First-principles data

r²SCAN run on CNTa₂ in P6₃/mmc finished: bulk modulus B0 = 329 GPa
r²SCAN run on manganese iron boride MnFeB in Cmcm finished: bulk modulus B0 = 174 GPa
r²SCAN run on Fe2SnGe in P-3m1 (remark: the magnetic order is undecided) finished: largest atomic magnetic moment = 2.60 μ_B, saturation magnetization = 0.49 T, abs((N_↑ − N_↓)/(N_↑ + N_↓)) at EF = 13 %, FM stabilisation energy against the most favourable competing order = -4 meV per magnetic atom
r²SCAN run on chromium boride Cr₈B in P6₃mc finished: formation enthalpy = 0.12 eV/atom
r²SCAN run on PdAgGa₂ intermetallic in Pmc2₁ finished: mean atomic volume = 16.5 Å3/atom
r²SCAN run on CoAl2 in I4/mmm finished: formation enthalpy = -0.26 eV/atom
r²SCAN+D4 run on W26S53 in P1 finished: exfoliation energy = 15.4 meV/Å^2, vacuum-level shift from one side of a freestanding layer to the other = 0.15 eV
r²SCAN+U run on SrLaCuRuO6 in Pc finished: formation enthalpy = -2.27 eV/atom
r²SCAN+DMFT at 600 K with a fixed double counting, paramagnetic run on Co3Ni4 in I4/mmm, double counting: fixed, bands: r2scan, kelvin: 600 finished: DMFT bandgap Eg in the PM phase = 0.0 eV, largest long-lived local moment along one axis in paramagnetic DMFT = 0.86 μ_B, largest instantaneous local magnetic moment along one axis from DMFT = 1.60 μ_B
r²SCAN+rVV10 run on alpha-MnS finished: density = 4.24 g/cm^3, cohesive energy = 4.36 eV/atom [expt.: density 3990 kg/m³ (298 K), cohesive energy 773 kJ/mol (heats of formation)]
LDA run on nickel vanadium telluride NiVTe₂ in Pmna finished: total magnetic moment per atom = 0.00 μB/atom
r²SCAN run on As₂CCa₅ in P2₁ finished: total magnetic moment per atom = 0.00 μB/atom
r²SCAN+rVV10 run on As₄PRh₅ in P2₁/c finished: mean atomic volume = 15.6 Å3/atom
r²SCAN+U run on copper ruthenium oxide CuRuO₂ in P2₁/m finished: bulk modulus B0 = 162 GPa
r²SCAN run on thorium zirconium niobium antimonide ThZrNbSb in Cmcm finished: density = 8.95 g/cm^3, decomposition energy (negative if stable) = 133 meV/atom, cohesive energy = 5.61 eV/atom, total density of states (TDOS) at EF = 1.10 per eV per atom
HSE06 run on Fe3GaO6 in P3 finished: computed bandgap energy = 3.43 eV
r²SCAN+rVV10 run on molybdenum manganese arsenide MoMn₃As₃ in C2/m finished: mean atomic volume = 16.5 Å3/atom
r²SCAN+rVV10 run on Mn(SCN)2 in C2/m finished: largest atomic magnetic moment = 3.93 μ_B, saturation magnetization = 0.00 T, FM stabilisation energy against the most favourable competing order = -52 meV per magnetic atom [expt.: ordered moment 4.02 μB (for Mn, 1.5 K, neutron powder diffraction)]
r²SCAN run on YMn₄Al₈ intermetallic in I4/mmm finished: shear modulus μ = 83 GPa, elastic modulus = 193 GPa
PBEsol run on YFeSi2 in Cmcm, (010) surface, no spin finished: E_surf = 1.57 J/m^2
r²SCAN+rVV10 run on Be2CON2 in Pmn21 finished: mean atomic volume = 7.2 Å3/atom
r²SCAN run on barium strontium oxide Ba₃SrO₃ in P2₁/m finished: mean atomic volume = 25.6 Å3/atom
r²SCAN run on SrC2 in R-3m finished: density = 3.81 g/cm^3, decomposition energy (negative if stable) = 500 meV/atom, cohesive energy = 5.32 eV/atom [expt.: SrC2 (tetragonal, I4/mmm): density 3.2 g/cm³]
r²SCAN run on N₁₁Si₆Y₃ in P4bm finished: bulk modulus B0 = 153 GPa
r²SCAN run on perovskite H₃KMg finished: shear modulus μ = 35 GPa, elastic modulus = 80 GPa
DFT (HSE06) run on iron molybdenum oxide Fe₂MoO₄ in C2/m, start: HSE06 finished: bandgap of the HSE06 calculation used as input to G0W0 = 1.75 eV
r²SCAN run on Rh2PdAlSi2 in P212121 finished: mean atomic volume = 13.4 Å3/atom
r²SCAN run on L21 Fe₂HfSi finished: bulk modulus B0 = 230 GPa
r²SCAN+U run on copper vanadium oxide CuV₂O₆ in P1̄ (remark: the magnetic order is undecided) finished: largest atomic magnetic moment = 0.71 μ_B, saturation magnetization = 0.11 T, FM stabilisation energy against the most favourable competing order = 0.0 meV per magnetic atom [expt.: ordered moment 0.72 μB (triclinic, for Cu, 0 K, powder neutron diffraction with NMR extrapolation)]
r²SCAN+U+rVV10 run on lepidocrocite (FeHO₂) in Cmc2₁ finished: density = 4.01 g/cm^3, decomposition energy (negative if stable) = 31 meV/atom [expt.: density 3.96 g/cm³ (lepidocrocite, γ, calculated from X-ray cell)]
r²SCAN+U+rVV10 run on Br₇CdLi₇Mn₆S₇ in R3 finished: spin-spiral period = 15 Å, deviation from collinearity of the nearest mutually rotated spins in the spin spiral = 90 deg, turn angle per unit length of the magnetic spiral = 235 ° per nm
r²SCAN run on TaCo6Ni in P4/mmm, (113) surface finished: E_surf = 2.63 J/m^2